Simulation summary

Crystal	Space group	Case	expt.	Method	Remark	Result
SmScP2	R-3m	on the lattice of LaScP2	-	DFT-r2SCAN	-	DOS near E_F (about ±0.2 eV) 0.761 states/eV per atom; average Fermi velocity 1.711 10⁵ m/s; electron spin polarization in an energy window around E_F 78.86 %; maximum site-projected spin moment 5.083 μ_B
iron monosulfide	#187	-	FeS (P-62c): ordered moment = 3.21 μB (for Fe)	DFT-r2SCAN	not the ground state	DOS near E_F (about ±0.2 eV) 0.416 states/eV per atom; average Fermi velocity 2.536 10⁵ m/s; electron spin polarization in an energy window around E_F -13.44 %; maximum site-projected spin moment 3.502 μ_B
hcp Cu	P63/mmc	-	-	rSCAN	-	DOS near E_F (about ±0.2 eV) 0.303 states/eV per atom; average Fermi velocity 10.32 10⁵ m/s
LaPtPd2Ga2	Cmmm	-	-	mBEEF	-	DOS near E_F (about ±0.2 eV) 0.447 states/eV per atom
Zr4TiIn5	P4/mmm	-	-	DFT-PBEsol	-	DOS near E_F (about ±0.2 eV) 0.705 states/eV per atom
CoTi₂Se₄	#12	-	-	PBEsol+SOC	-	DOS near E_F (about ±0.2 eV) 0.604 states/eV per atom; maximum site-projected spin moment 0.372 μ_B; highest atom-resolved orbital moment m_L in absolute value 0.029 μ_B
CoNiW₂P₄	#164	at 1.5 GPa	-	DFT-PBEsol	-	DOS near E_F (about ±0.2 eV) 0.316 states/eV per atom
CeIrAl₄Si₂	#123	-	-	mBEEF	doubtful: the average over energy may be far from the value at the Fermi level itself, and can even change the other way	DOS near E_F (about ±0.2 eV) 0.698 states/eV per atom
Ni3In2	P-3m1	-	-	DFT-PBEsol	-	DOS near E_F (about ±0.2 eV) 0.802 states/eV per atom
Zr₃S₂Se₂Te₂	#156	-	-	HSE06+D3(BJ)	-	DOS near E_F (about ±0.2 eV) 0.095 states/eV per atom
CoPtNi2Al4	P4mm	-	-	DFT-PBEsol	-	DOS near E_F (about ±0.2 eV) 0.423 states/eV per atom; electron spin polarization in an energy window around E_F 11.97 %; maximum site-projected spin moment 0.429 μ_B; E_MCA (positive: easy axis, negative: easy plane) 0.000 meV/atom; magneto-crystalline anisotropy energy (MAE) per volume (positive values favour an easy axis) 0.001 MJ/m³; orbital magnetic moment of the most magnetic element 0.017 μ_B
Sn₃S₂Te₄	#156	+1.5% strain applied along the [11-20] axis	-	r²SCAN+D3(BJ)	-	DOS near E_F (about ±0.2 eV) 0.202 states/eV per atom; applied uniaxial stress (σ > 0 for tension) 0.875 GPa